First-principles data

W5Ta4 [P-3m1, No. 164]
functional: AM05
V/N: 16.4 Å³ per atom

KCl2 [I4/mmm, No. 139]
functional: MACE-MPA-0 (machine-learned potential)
V/N: 35.9 Å³ per atom

PtCuW2 [P4/mmm, No. 123]
functional: DFT-LDA
V/N: 14.1 Å³ per atom

ordered SrScIn0.5Ga0.5 [Imma, No. 74]
functional: PET-MAD-S 1.6 (machine-learned potential)
V/N: 30.3 Å³ per atom

ZrNbS2Te2 [Cm, No. 8]
functional: r2SCAN+D3(BJ)
V/N: 25.0 Å³ per atom

NbTiGe [I4/mmm, No. 139]
functional: r2SCAN+rVV10
V/N: 16.8 Å³ per atom

InB3P2As2 [Cm, No. 8]
functional: GAM
V/N: 15.8 Å³ per atom

orthorhombic tridymite (SiO2) [C222_1, No. 20], under biaxial strain of +1% in the (100) plane
functional: non-SCC DFTB (tight binding)
V/N: 14.3 Å³ per atom
experiment: unstrained SiO2 (C2221): volume 15.08 Å³/atom (diffraction)

CdSe [R3m, No. 160]
functional: GGA-PBEsol
V/N: 28.1 Å³ per atom
experiment: CdSe (P63mc): volume 28.05 Å³/atom (diffraction)

SrMg2P2O8 [P-3]
functional: GGA-PBEsol
V/N: 14.3 Å³ per atom

LaPdIn2 [Cmcm]
functional: SOGGA
V/N: 22.7 Å³ per atom
experiment: volume 23.24 Å³/atom (diffraction)

AuScGe [F-43m, No. 216], +1.6% uniaxial deformation along [111]
functional: DFT-LDA
V/N: 19.4 Å³ per atom
experiment: unstrained AuScGe (P63mc): volume 18.34 Å³/atom (diffraction)